Computed values

V2Ru3Zn in P4/mmm, neutral Ru vacancy, site 1c at 0.5 0.5 0, Ru-rich; r2SCAN meta-GGA; E_f: 1.93 eV
orthorhombic Cu2Se3Si in Cmc2_1, (010) facet, outermost layer Cu2Se3Si, subsurface Cu2Se3Si; r2SCAN meta-GGA; isotropic part of the surface stress tensor (positive for tension): 0.2 N/m
tetragonal HgMg2Se4Zn in I-42m, Se-site vacancy, under the most favorable growth conditions for the defect; r2SCAN+rVV10 with HSE06 band edges (remark: further charges may be stable); formation energy E_f of the defect with charge +2 for a Fermi level at the top of the valence band: 0.22 eV; formation energy E_f of the defect with charge +1 for a Fermi level at the top of the valence band: 1.69 eV; formation energy E_f of the defect with charge 0 for a Fermi level at the top of the valence band: 2.06 eV
γ′-Fe3NNi, (100) facet, outermost layer FeNi, subsurface Fe2N; r2SCAN meta-GGA; vacuum work function: 4.57 eV
cubic Cu2O (cuprous oxide) in Pn-3m, Cl-Cl pair (Cl_O–Cl_O); HSE06 hybrid DFT (remark: shallow levels aren't counted); maximum stable defect charge q: 2 e; most negative thermodynamically stable charge state: -2 e
tetragonal Al2SiTe in I-42d, Te-site vacancy; DD-RSH-CAM; (0/+2) thermodynamic transition level above the valence band edge: 0.73 eV; (0/+2) thermodynamic transition level below the conduction band edge: 0.92 eV
triclinic La11O26V4 in P-1; r2SCAN meta-GGA; enthalpy of formation: -3.46 eV per atom
K2HfH6 in P-62m, Hf vacancy, in equilibrium with the phases into which the crystal would decompose; r2SCAN with HSE06 band edges; formation energy with the Fermi level at midgap: 4.61 eV
θ-Al2O3 in C2/m, Ga on Al's site next to Mg on Al's site; r2SCAN meta-GGA; pairing energy (energy cost of separating the pair) for (Ga_Al–Mg_Al)^0 formed from Ga_Al^0 + Mg_Al^0: -0.01 eV; pairing energy (energy cost of separating the pair) for (Ga_Al–Mg_Al)^-1 formed from Ga_Al^0 + Mg_Al^-1: -0.01 eV
alpha-quartz silica in P3_221, F-Mg pair (F_O–Mg_Si); r2SCAN meta-GGA; (−1/0) thermodynamic transition level above the valence band edge: 1.39 eV
wurtzite GaSb in P63mc, Fe on Ga's site, in the growth that favours it most; r2SCAN+rVV10 with HSE06 band edges; formation energy with the Fermi level at midgap: 1.11 eV
hexagonal CaGa2P2 in P6_3/mmc, Si replacing P; r2SCAN with HSE06 band edges; (−1/0) thermodynamic transition level above the valence band edge: 0.01 eV; (−1/0) thermodynamic transition level below the conduction band edge: 0.75 eV
BiInS3 in Pnma; r2SCAN+rVV10; calculated minimum vertical band gap in the presence of SOC: 1.62 eV [measured: BiInS3 (Pnma): band gap 1.3 eV (film, 500 nm, optical absorption)]
Zr4C2BiP in P-6m2, Bi and Zr on each other's sites, charge: 0; r2SCAN meta-GGA; energy required to interchange two atoms on nearby lattice sites: 4.72 eV
cubic magnesium nitride, Al replacing Mg; r2SCAN with HSE06 band edges; (0/+1) thermodynamic transition level above the valence band edge: 2.72 eV; (0/+1) thermodynamic transition level below the conduction band edge: 0.03 eV
orthorhombic nickel monosilicide, migration of the P_Si–V_Si pair; r2SCAN meta-GGA; Em (along [0 1 0] and possibly other directions): 1.50 eV; highest transition-state energy among solute hops: 1.24 eV; activation barrier for 3D migration (upper bound): 1.69 eV